Experiment gives unstrained Ga2Se3 (Cc) a volume of 24.56 Å³/atom (diffraction).
Q: What does DFT-LDA give for beta-Ga2Se3 [Cc] (+0.8% biaxial strain in the (001) plane)?
A: The volume is 24.2 Å³/atom.

In the lab, BN (F-43m) shows a volume of 5.91 Å³/atom (diffraction).
Q: What does DFT-LDA give for BN [Fmm2]?
A: The volume is 8.8 Å³/atom.

Q: What does MS1 give for CSiZr₂ [Pmn2₁]?
A: The volume is 16.4 Å³/atom.

Task: estimate the r2SCAN meta-GGA result for MgV₅ [Cmmm].
Answer: volume 14.3 Å³/atom